Computed values

According to Tersoff (force field), Si3C5 in P-43m, cubic (-2.25% biaxial strain in the (001) plane) (remark: without LO-TO splitting) has a highest phonon wavenumber at q = 0 (without LO–TO splitting) of 2115 cm⁻¹. At the PET-OMAD-S (machine-learned potential) level, Pt2Hg2O7 in Fd-3m (-1% uniaxial strain along [001]) shows a mean atomic volume of 11.9 Å3/atom. At the LDA level, B6N5P in Amm2, orthorhombic (remark: doubtful: the gap is so narrow that the bands may be crossed or inverted) shows a calculated electronic band gap of 0.05 eV. According to PBEsol, zirconium ditelluride in P-3m1, trigonal has a ΔHf of -0.89 eV/atom. In experiments on it, the formation enthalpy is -294.1 kJ/mol (powder, 298.15 K, fluorine combustion calorimetry).